formula	symmetry	case	functional	remark	result	experiment
ZrSn₂S₆	-	2D sheet	r2SCAN	-	electron affinity 5.6 eV	-
rhombohedral elemental bismuth	-	(0001) face, film thickness 15.5 Å	WC	doubtful	density of states within about 0.2 eV of the Fermi level 0.141 states/eV per atom	-
Ba₂CaB₂O₆	C2/m	-	PBEsol	-	volume 14 Å³ per atom	volume 13.76 Å³/atom (diffraction)
Zn2SSe	P-4m2	neutral Zn vacancy, 32-atom cell	PBE+D3(BJ)	doubtful: the moment doesn't fit the electron count, so bands are partly filled on this k-mesh	net spin moment of the cell 0.887 μB; largest spin moment on one atom 0.138 μB	-
rock salt scandium(III) nitride	-	(001) face, film thickness 9.0 Å	HSE06	-	electron affinity 3.0 eV	-
Sr2SeS	P4/nmm	neutral Sr vacancy (next to 1 S and 5 Se), 32-atom cell	PBE+D3(BJ)	doubtful: the moment doesn't fit the electron count, so bands are partly filled on this k-mesh	net spin moment of the cell 1.551 μB; largest spin moment on one atom 0.661 μB	-
Ge₂BiSbTe₅	Cm	-	PBEsol	-	volume 30 Å³ per atom	-
ordered Mg₀.₅Hg₀.₅S	R3m	neutral vacancy on the sulfur sublattice (next to 3 Hg and 1 Mg), supercell of 28 atoms	PBE	-	mean outward shift of the defect site's first shell of neighbours -0.320 Å; largest shift of a host atom 0.634 Å	-